{"compound": "Np₂SO", "space_group": "P4/mmm, tetragonal", "method": "SevenNet-l3i5 (machine-learned potential)", "compression modulus [GPa]": 116}
{"compound": "Ti₂TaW₂Mo₄(100) surface", "space_group": "C2/m, monoclinic", "system": "film 19.1 angstroms in thickness", "method": "DFT (LDA)", "density of electronic states g(E) within roughly 0.2 eV on either side of the Fermi level [states/eV per atom]": 0.844}
{"compound": "TiS₃", "space_group": "Cmcm, orthorhombic", "experimental value": "TiS3 (P21/m): band gap = 0.9 eV (77 K, photocurrent spectroscopy)", "method": "r2SCAN+D3(BJ)", "computed bandgap [eV]": 0.41}
{"compound": "Y₆AsSe₅", "space_group": "C2/m, monoclinic", "method": "DFT-HSE06", "computed bandgap [eV]": 0.00}
{"compound": "Ti₃InN", "space_group": "Cmmm, orthorhombic", "system": "boron at the nitrogen position, sublattice concentration 1/6", "method": "DFT-HSE06", "energy of substitution [eV]": 2.77}
{"compound": "Cu2Ni3Sn2", "space_group": "Cm", "system": "(010) surface, 5.8 Å film", "method": "DFT-PBEsol", "vacuum work function [eV]": 4.37}
{"compound": "AsSeCl", "space_group": "P6₃mc, hexagonal", "method": "DFT (LDA)", "enthalpy of formation [eV per atom]": -0.48}
{"compound": "ZrTi₂Se₆", "space_group": "C2/m, monoclinic", "system": "two-dimensional (2D) nanosheet, 2-layer", "method": "rev-vdW-DF2", "vacuum work function [eV]": 5.56}
{"compound": "Ca5Ag", "space_group": "P4/mmm", "method": "DFT-HSE06", "density of electronic states g(E) within roughly 0.2 eV on either side of the Fermi level [states/eV per atom]": 0.864}
{"compound": "Cu₃Ag₂Cd", "space_group": "Cmmm, orthorhombic", "method": "DFT-r2SCAN", "volume [Å^3/atom]": 14.9}
{"compound": "4H-NbSe₂", "system": "tellurium at the selenium position (site 1 of 4), 12.5% Te doping", "method": "DFT (LDA)", "density of electronic states g(E) within roughly 0.4 eV on either side of the Fermi level [states/eV per atom]": 0.773}
{"compound": "ordered Mg₀.₇₅Zn₀.₂₅O", "space_group": "P4̄3m, cubic", "system": "phosphorus at the oxygen position, sublattice concentration 1/16", "method": "DFT-r2SCAN", "energy of substitution [eV]": 7.19}
{"compound": "NaBTiO₄(100) surface", "space_group": "I4̄, tetragonal", "system": "film 4.9 angstroms in thickness", "method": "r2SCAN+D3(BJ)-ATM", "EA [eV]": 1.53}
{"compound": "Zn₂SiO₄ phase II", "experimental value": "Zn2SiO4 (willemite, R-3): band gap = 5.4 eV", "method": "DFT (LDA)", "computed maximum gap around the Fermi energy [eV]": 2.730, "computed energy gap between occupied and unoccupied states [eV]": 2.730}
{"compound": "CaCdI₄", "space_group": "C2/m, monoclinic", "system": "neutral iodine on the calcium site, 36-atom simulation cell, with respect to the elemental phases", "method": "rVV10", "formation energy [eV]": 6.04}
{"compound": "InAl₅P₃As₃", "space_group": "P3m1, trigonal", "method": "PET-OMAD-S (machine-learned potential)", "Hill-averaged shear modulus GH [GPa]": 27.66, "VRH-averaged elastic modulus E [GPa]": 75.33, "second-order elastic constant C11 [GPa]": 132.4, "second-order elastic constant C12 [GPa]": 72.55, "second-order elastic constant C13 [GPa]": 63.24, "second-order elastic constant C33 [GPa]": 153.4}